First-principles data

monoclinic ordered Ge<sub>0.8</sub>Si<sub>0.2</sub> [Cm, #8], Sn replacing Si (site 2 of 2), 1 out of 6
functional: r²SCAN
a-axis lattice constant: 13.27 Å
lattice constant b: 4.003 Å
c: 9.801 Å
average of the 4 shortest interatomic distances from the doping site: 2.593 Å
change in average atomic volume: 2.045 %

Ga6Al2P5As3 [Pm], neutral Ga vacancy (site 3 of 6), 32-atom cell, from the pure elements
functional: r²SCAN
defect formation energy: 3.8 eV

quadruple perovskite LaFe<sub>4</sub>Cu<sub>3</sub>O<sub>12</sub>
functional: PBEsol
near-Fermi-level density of states (DOS, window half-width ≈ 0.4 eV): 0.569 states/eV per atom
spin polarization near the Fermi level: -23.70 %
largest atomic spin magnetic moment: 2.272 Bohr magnetons
measured: ordered moment 4.03 μB (for Fe, 50 K, neutron powder diffraction)

orthorhombic NbMoPt<sub>4</sub> [Pmmm, #47]
functional: r²SCAN
V/N: 15 A^3/atom